First-principles data

[optB88-vdW] NbSSe [R3m]: C13 = 11.07 GPa, C33 = 51.73 GPa, C44 = 9.37 GPa, Poisson's ratio (Hill) = 0.278
[GGA-PBEsol] HgZn3S3Se [P3m1]: C13 = 45.38 GPa, C33 = 133.4 GPa, C44 = 22.16 GPa, Poisson's ratio (Hill) = 0.332, longitudinal wave velocity of the polycrystalline aggregate = 4.319 km/s, vt (polycrystal) = 2.168 km/s
[r2SCAN meta-GGA] KBiO2 [R-3m]: C13 = 44.65 GPa, C33 = 112.5 GPa, C44 = 34.97 GPa, Poisson's ratio (Hill) = 0.274, longitudinal wave velocity of the polycrystalline aggregate = 4.426 km/s, vt (polycrystal) = 2.469 km/s
[GGA-PBE] Zn2AsH [P4/mmm]: C13 = 51.41 GPa, C33 = 121.9 GPa, C44 = 31.13 GPa, Poisson's ratio (Hill) = 0.349, longitudinal wave velocity of the polycrystalline aggregate = 4.396 km/s, vt (polycrystal) = 2.119 km/s
[GGA-PBEsol] TiCuAl [I4mm]: C13 = 110.3 GPa, C33 = 182.1 GPa, C44 = 111.2 GPa, direction-averaged ωp = 3.780 eV, intraband plasma frequency ωp (E ∥ ab) = 3.576 eV, ωp ∥ c = 4.160 eV
[r2SCAN meta-GGA] CoAl2 [I4/mmm]: C13 = 121.2 GPa, C33 = 223.9 GPa, C44 = 158.5 GPa, Poisson's ratio (Hill) = 0.307
[GGA-PBEsol] Zn2Cd2Se3Te [P3m1]: C13 = 35.89 GPa, C33 = 99.84 GPa, C44 = 15.75 GPa, Poisson's ratio (Hill) = 0.342, longitudinal wave velocity of the polycrystalline aggregate = 3.753 km/s, vt (polycrystal) = 1.841 km/s
[DFT-LDA] NiAs-type TiAs [P6_3/mmc], starting from the NiAs-type structure: C13 = 123.8 GPa, C33 = 224.3 GPa, C44 = 135.0 GPa, Poisson's ratio (Hill) = 0.273, longitudinal wave velocity of the polycrystalline aggregate = 6.176 km/s, vt (polycrystal) = 3.452 km/s
[PBE+D3(BJ)] 1T-PtSe2: C13 = 42.91 GPa, C33 = 61.68 GPa, C44 = 45.07 GPa, Poisson's ratio (Hill) = 0.242 [experimental value: PtSe2 (layered, P-3m1): C33 31.8 GPa (film, low-frequency Raman and coherent phonon spectroscopy)]
[revPBE] ScInN2 [P-4m2]: C13 = 104.2 GPa, C33 = 151.6 GPa, C44 = 61.34 GPa, Poisson's ratio (Hill) = 0.340, longitudinal wave velocity of the polycrystalline aggregate = 6.029 km/s, vt (polycrystal) = 2.968 km/s
[PBE+D3] Li4AsH [I41/a]: C13 = 20.07 GPa, C33 = 77.96 GPa, C44 = 23.24 GPa, Poisson's ratio (Hill) = 0.323, longitudinal wave velocity of the polycrystalline aggregate = 4.995 km/s, vt (polycrystal) = 2.552 km/s
[GGA-PBE] YIn4N5 [I4/m]: C13 = 105.2 GPa, C33 = 231.7 GPa, C44 = 109.0 GPa, Poisson's ratio (Hill) = 0.254, longitudinal wave velocity of the polycrystalline aggregate = 6.017 km/s, vt (polycrystal) = 3.455 km/s
[GGA-PBE] ZrTaN2 [P-6m2]: C13 = 149.2 GPa, C33 = 562.2 GPa, C44 = 131.3 GPa
[GGA-PBE] RhCuAl2 [P4/mmm]: C13 = 129.8 GPa, C33 = 182.3 GPa, C44 = 99.41 GPa
[GGA-PBE] GaBP2 [P-4m2]: C13 = 64.87 GPa, C33 = 217.5 GPa, C44 = 96.76 GPa
[GGA-PBEsol] Cr2Ga [I4/mmm]: C13 = 147.3 GPa, C33 = 302.6 GPa, C44 = 103.3 GPa, Poisson's ratio (Hill) = 0.284, longitudinal wave velocity of the polycrystalline aggregate = 6.666 km/s, vt (polycrystal) = 3.663 km/s